Simulation summary

Formula  Symmetry  System  Theory  Remark  Result  experiment
Au₂Hf₃Zr₄N₆  No. 166  -  DFT-r2SCAN  -  V/N 13.4 A^3/atom  -
Ga₂SiO₅  No. 58  -  DFT-r2SCAN  -  V/N 11.6 A^3/atom  -
GdAg₉Au₁₇  No. 44  -  DFT-r2SCAN  -  V/N 17.8 A^3/atom  -
YNi6Ga4  P-6m2  -  DFT-r2SCAN  -  computed electronic band gap 0.00 eV  -
Hf₂₀TlC₁₆Sb₈(0001) surface  No. 164  -  r2SCAN+rVV10  -  work function 3.63 eV  -
perovskite NdNiO₃  No. 62  -  DFT-r2SCAN  4f levels left out  computed electronic band gap 0.00 eV  NdNiO3 (insulating perovskite, P21/c): band gap = 0.2 eV (optical measurement)
SrCaIr₄  No. 164  -  DFT-r2SCAN  -  V/N 18.3 A^3/atom  -
ZnGeP₂(0001) surface  No. 160  -  r2SCAN+rVV10  -  surface energy γ 0.69 J/m2  -
MgTiO₃(11-1) surface  No. 14  -  DFT-r2SCAN  -  surface energy γ 1.19 J/m2  -
Ag₂PbTe₃  No. 164  -  r2SCAN+rVV10  -  formation energy -0.12 eV per atom  -
NaBiS₂  No. 141  -  HSE06 with spin-orbit coupling  -  computed electronic band gap 0.28 eV  NaBiS2 (alloy, Fm-3m): band gap = 1.4 eV (nanostructure, optical absorption)
KTa₆Se₈  No. 147  -  DFT-r2SCAN  -  V/N 20.6 A^3/atom  -
Co4AlN5  I-4  -  DFT-r2SCAN  -  K_0 147 GPa  -
C14 LuMg₂  No. 194  interstitial H atom  DFT-r2SCAN  -  H binding energy (one added atom) 0.53 eV; V(host + one H atom) − V(host) 1.2 Å3; change in total cell magnetisation on addition of one hydrogen atom 0.00 Bohr magnetons  -
Co₃PtAl₄  No. 166  -  DFT-r2SCAN  -  net spin moment 0.00 μB per atom  -
La₂CuGaO₆  No. 14  -  DFT-r2SCAN  -  net spin moment 0.00 μB per atom  -
VGaAl₂(116) surface  No. 139  -  r2SCAN+rVV10  -  surface energy γ 1.48 J/m2  -
CuAlSi₂TeSe₅  No. 3  -  DFT-HSE06  -  computed electronic band gap 1.82 eV  -
Ni9Pt  I4/mmm  -  DFT-r2SCAN  -  mass density 10.38 g/cc; energy relative to the most stable decomposition products 178 meV/atom; cohesive energy per atom 4.61 eV per atom; total DOS at the Fermi energy 1.40 per eV per atom  -
Ta₃Ru₈Al₅(201) surface  No. 123  -  DFT-r2SCAN  -  surface energy γ 3.01 J/m2  -
Mn6Ga2Al5Sn  P4/nmm  -  DFT-r2SCAN  -  V/N 15.3 A^3/atom  -
MgZnP2Se6  P21  -  r2SCAN+rVV10  -  formation energy -0.55 eV per atom  -
Pt₄Ga₃Ge₄  No. 186  -  DFT-r2SCAN  -  V/N 17.6 A^3/atom  -
KBa₃MgTa₃N₈  No. 14  -  DFT-r2SCAN  -  elastic shear modulus 34 GPa; E 90 GPa  -